[r2SCAN meta-GGA] KAg₂SbSe₄ (I4̄2m), +1% equibiaxial strain in (100): lattice constant c = 9.103 Å, density = 4.926 g/cm³, mean distance to the nearest neighbour = 2.626 Å, shortest distance from K to its first shell of neighbours = 3.360 Å, longest distance from K to its first shell of neighbours = 3.360 Å, strain normal to the (100) plane = -0.994 %
[r2SCAN meta-GGA] Cu2ZnI4 (I-42m), +2% uniaxial strain along [100]: lattice constant c = 11.82 Å, density = 5.260 g/cm³, mean distance to the nearest neighbour = 2.620 Å, shortest distance from I to its first shell of neighbours = 2.618 Å, longest distance from I to its first shell of neighbours = 2.632 Å, mean transverse strain = -0.662 %
[r2SCAN meta-GGA] ordered La₃CuSi₀.₅Ge₀.₅Se₇ (P3), -1.2% [11̄00] uniaxial strain: lattice constant c = 6.192 Å, density = 5.833 g/cm³, mean distance to the nearest neighbour = 2.497 Å, shortest distance from Ge to its first shell of neighbours = 2.328 Å, longest distance from Ge to its first shell of neighbours = 2.374 Å, mean transverse strain = 0.350 %
[r2SCAN meta-GGA] phase III potassium nitrate, -0.5% equibiaxial strain in (101̄0): lattice constant c = 8.648 Å, density = 2.263 g/cm³, mean distance to the nearest neighbour = 1.564 Å, shortest distance from O to its first shell of neighbours = 1.261 Å, longest distance from O to its first shell of neighbours = 1.262 Å, strain normal to the (10-10) plane = 0.400 % [measured: unstrained KNO3 (R3m): a = 5.47, c = 8.992 Å (single crystal, 298 K, single-crystal X-ray diffraction); unstrained KNO3 (orthorhombic, Pnma): density = 2.109 g/cm³ (289 K)]
[r2SCAN meta-GGA] HfPd (Pmma): lattice constant c = 5.027 Å, density = 13.01 g/cm³, mean distance to the nearest neighbour = 2.805 Å
[r2SCAN+rVV10] titanium ditelluride (P6₃/mmc) (remark: doubtful): lattice constant c = 13.38 Å
[r2SCAN meta-GGA] LiIrSe₂ (R3̄m), -1.5% equibiaxial strain in (112̄0): lattice constant c = 17.93 Å, density = 8.125 g/cm³, mean distance to the nearest neighbour = 2.561 Å, shortest distance from Li to its first shell of neighbours = 2.735 Å, longest distance from Li to its first shell of neighbours = 2.783 Å, strain normal to the (11-20) plane = 0.899 %
[r2SCAN meta-GGA] InAl4P5 (R3m) (remark: doubtful): lattice constant c = 48.25 Å
[r2SCAN+D3(BJ)] tellurobismuthite (bismuth telluride), +1.5% [112̄0] uniaxial strain: lattice constant c = 31.17 Å, density = 7.574 g/cm³, mean distance to the nearest neighbour = 3.097 Å, shortest distance from Bi to its first shell of neighbours = 3.058 Å, longest distance from Bi to its first shell of neighbours = 3.262 Å, mean transverse strain = -0.527 % [measured: unstrained Bi2Te3 (tetradymite, R-3m): density = 7.7 g/cm³; unstrained Bi2Te3 (tetradymite-type, R-3m): a = 4.39, c = 30.502 Å]
[HSE06 hybrid DFT] chalcopyrite silver indium sulfide (I4̄2d), +1% [100] uniaxial strain: lattice constant c = 11.30 Å, density = 4.789 g/cm³, mean distance to the nearest neighbour = 2.503 Å, shortest distance from S to its first shell of neighbours = 2.476 Å, longest distance from S to its first shell of neighbours = 2.585 Å, mean transverse strain = -0.415 % [measured: unstrained AgInS2 (chalcopyrite, I-42d): density = 4.97 g/cm³; unstrained AgInS2 (chalcopyrite, L.T., I-42d): a = 5.828, c = 11.19 Å (298 K)]
[DFT (PBEsol)] HfNb₂Mo (Cmmm): lattice constant c = 6.856 Å, density = 10.74 g/cm³, mean distance to the nearest neighbour = 2.800 Å, mean distance from Hf to its 14 nearest neighbours = 3.100 Å
[DFT (PBEsol)] BaMn₂Sb₂ (I4/mmm), +3% [100] uniaxial strain (remark: not the ground state): lattice constant c = 12.29 Å, density = 6.543 g/cm³, mean distance to the nearest neighbour = 2.836 Å, shortest distance from Sb to its first shell of neighbours = 2.646 Å, longest distance from Sb to its first shell of neighbours = 2.659 Å, mean transverse strain = -1.056 % [measured: unstrained BaMn2Sb2 (tetragonal ThCr2Si2-type, I4/mmm): a = 4.397, c = 14.33 Å (single crystal, 300 K, single-crystal XRD)]